Simulation summary

monoclinic zirconia by DFT-r2SCAN => density 5.770 g/cm³, mean nearest-neighbour distance 2.089 Å, lattice constant a 5.156 Å, b-axis length 5.229 Å, c-axis lattice parameter 5.333 Å, interaxial angle β in the conventional cell 99.39 deg [experimental value: density 5.89 g/cm³ (baddeleyite), a = 5.151, b = 5.212, c = 5.317 Å (high-resolution neutron powder diffraction, on the paper's own axes)]
Pb3S2Se (P-3m1) by PET-OMat-S (machine-learned potential) => Voigt–Reuss–Hill shear modulus 25.09 GPa, aggregate Young's modulus Y (VRH) 63.99 GPa, C11 78.97 GPa, C12 25.71 GPa, C13 37.52 GPa, C33 67.85 GPa